According to r2SCAN, the (110) face of Mg3Sr3Sb4 (#220) has a surface energy per unit area of 0.3 J/m^2.
According to r2SCAN, the (001) face of NiCa2Si3 (#70) (spin polarization neglected) has a workfunction of 1.9 eV.
At the r2SCAN level, PdBaLi (#129) shows an average volume per atom of 26 Å³ per atom.
Measurements on FeKSi3O8 (Fe-microcline, P-1) find a density of 2.727 g/cm³ (298 K, X-ray diffraction). At the r2SCAN+U level, FeKSi3O8 (#143) shows a density of 2.65 g/cm³ and a decomposition energy (negative if stable) of 41 meV/atom.
According to r2SCAN+rVV10, KSc3O5 (Cmcm) has a density of 3.75 g/cm³, a decomposition energy (negative if stable) of 68 meV/atom and a cohesive energy of 6.57 eV atom⁻¹.
At the r2SCAN+rVV10 level, the (100) face of In23MnAs8Se23Br (#8) (remark: may be polar) shows a surface energy per unit area of 0.6 J/m^2.
At the an independent-particle absorption spectrum (r2SCAN, shifted to HSE06's gap) level, ordered Ba3.5Sr0.5Pb3TiO12 (#155) (gap: HSE06, wavelength: 589, thickness: 500) shows a calculated optical absorption edge minus bandgap of 0.37 eV, an index of refraction n for 589 nm light of 2.52 and a birefringence at 589 nm of 0.016.
At the r2SCAN+rVV10 level, the (110) surface of ZnIn2SnN4 (I-4) shows a surface energy per unit area of 1.9 J/m^2.
At the HSE06 level, MgThN2 (R-3m) shows a calculated band gap of 2.4 eV.
According to r2SCAN, Mg6O7 (#123) has a density of 3.43 g/cm³ and a cohesive energy of 4.89 eV atom⁻¹.
According to r2SCAN+rVV10, the (001) face of WIn2O4 (#5) has a surface energy per unit area of 0.2 J/m^2.
According to r2SCAN, AlSi2AsTe6 (R3) has a bulk modulus of 21 GPa.
At the r2SCAN+rVV10 level, the (010) surface of Ag2Nb3O7F3 (Cc) shows a semilocal EA of 5.43 eV and an ionization potential (semilocal DFT) of 7.51 eV.
According to r2SCAN, the (100) face of Zn11Sr (#141) has a surface energy per unit area of 1.1 J/m^2.
At the r2SCAN level, the (0001) face of Hg2V6Ta3B16 (#166) (slab: large) shows an E_ads(O) from r2SCAN of 2.15 eV.
According to r2SCAN, gamma-copper(I) iodide has a shear modulus G of 16 GPa and an elastic modulus (E) of 42 GPa.
At the r2SCAN+U level, ZnCr2O4 (Fd-3m) shows a maximum magnetic moment on an individual atom of 2.43 Bohr magnetons, a net magnetization of 0.00 T and an energy gain of the FM state over the most stable alternative spin configuration of -25 meV per magnetic atom.
As measured, K4CdAs2 (R-3m) has a volume of 38.42 Å³/atom (diffraction). According to r2SCAN, K4CdAs2 (R-3m) has an average volume per atom of 38 Å³ per atom.
At the r2SCAN+rVV10 level, Os2As3Se (C2/m) shows a net spin moment of 0.0 μ_B/atom.
According to r2SCAN+U, the (001) surface of CuReO4 (P21/c) has an IP of 5.8 eV.
At the r2SCAN+rVV10 level, ScRbTe2 (#166) shows a calculated band gap of 1.0 eV.
According to r2SCAN+rVV10, Ru2ThP2 (#62) has an average volume per atom of 16 Å³ per atom.
According to r2SCAN, TlZnB5O10 (Ibam) has a shear modulus G of 47 GPa and an elastic modulus (E) of 125 GPa.
According to r2SCAN+rVV10, cesium tetrathioantimonate (Cs3SbS4) (#62) has a formation energy from the elements of -1.1 eV atom⁻¹.
At the a fit to the RPA's screening (on r2SCAN's bands) level, Sr3WO6 (P21/c) shows an inverse screening length of 1.39 Å⁻¹.
According to HSE06+D3, La2SeS2 (#62) has a formation energy from the elements of -2.5 eV atom⁻¹.
At the DD-r2SCANH with spin-orbit coupling level, LaBaSiN3 (#64) shows a calculated band gap of 2.8 eV.
At the an estimate of Ce³⁺'s light (r2SCAN+U ΔSCF and a learned potential's force constants) level, AlScCaSiO6 (#14) shows an estimated Ce³⁺ Stokes shift of 0.29 eV and an estimated spectral width of each of the two luminescence bands of trivalent cerium at 300 K of 220 meV.
At the r2SCAN level, the (013) surface of CsNbTeO6 (Imma) (remark: may be polar) shows a surface energy per unit area of 1.1 J/m^2.
According to r2SCAN+rVV10, CsKAl6O4N4 (C222) has a decomposition energy (negative if stable) of 149 meV/atom.
At the a learned potential, harmonic, on a structure that the potential relaxed and DFT didn't level, Hf26Fe (I23) shows a lowest zone-center optical phonon frequency (MLIP, imaginary shown as negative) of 16 cm-1, a MLIP highest zone-center phonon frequency without the non-analytical correction of 200 cm-1, a MLIP-predicted frequency of the softest cell-doubling mode (negative for an unstable mode) of -5 cm-1, a largest imaginary phonon frequency from a machine-learning potential (given as negative, 0 if none) of -9 cm-1 and a highest phonon frequency from a machine-learned interatomic potential of 200 cm-1.
At the HSE06 level, CsInAs (Immm) shows a calculated band gap of 0.4 eV.